V5C2N3 (I4/mmm)
functional: DFT-r2SCAN
mean atomic volume: 9 Å3/atom

TcP4 (Pbca)
functional: DFT-r2SCAN
mean atomic volume: 16 Å3/atom

Pb3Bi (Pmm2)
functional: DFT-r2SCAN
mean atomic volume: 31 Å3/atom

Ba$_{3}$O$_{2}$Cl$_{2}$ (Pnma, #62)
functional: r2SCAN+rVV10
mean atomic volume: 30 Å3/atom

magnesium hexafluorozirconate (P4$_{2}$/m, #84)
functional: DFT-r2SCAN
mean atomic volume: 11 Å3/atom

Cs$_{3}$Mn$_{4}$Co$_{4}$As$_{7}$ (P4/mmm, #123)
functional: DFT-r2SCAN
mean atomic volume: 23 Å3/atom

La$_{2}$IrSi$_{3}$ (Fmmm, #69)
functional: DFT-PBE
mean atomic volume: 22 Å3/atom

ScPdGe (P$\bar{6}$2m, #189)
functional: DFT-PBE
mean atomic volume: 17 Å3/atom

RbBi$_{2}$BrF$_{6}$ (P$\bar{3}$m1, #164)
functional: r2SCAN+rVV10
mean atomic volume: 17 Å3/atom

BaSiO3 (I-4)
functional: DFT-r2SCAN
mean atomic volume: 17 Å3/atom

YFe$_{4}$P$_{2}$ (P4$_{2}$/mnm, #136)
functional: DFT-r2SCAN
mean atomic volume: 14 Å3/atom

Th2Zn17-type Sm$_{2}$Zn$_{17}$
functional: DFT-PBE
mean atomic volume: 16 Å3/atom
lab value: volume 16.31 Å³/atom (diffraction)

Zn$_{7}$Mn$_{2}$O$_{9}$ (Cm, #8)
functional: r2SCAN+U
mean atomic volume: 12 Å3/atom

epsilon-Ti2N (P42/mnm)
functional: DFT-PBE
mean atomic volume: 12 Å3/atom
lab value: volume 12.37 Å³/atom (diffraction)

potassium tetrachloromanganate(II) (Fd$\bar{3}$m, #227)
functional: r2SCAN+U+rVV10
mean atomic volume: 30 Å3/atom

Th$_{3}$Co$_{2}$Ge$_{7}$ (Cmmm, #65)
functional: DFT-r2SCAN
mean atomic volume: 19 Å3/atom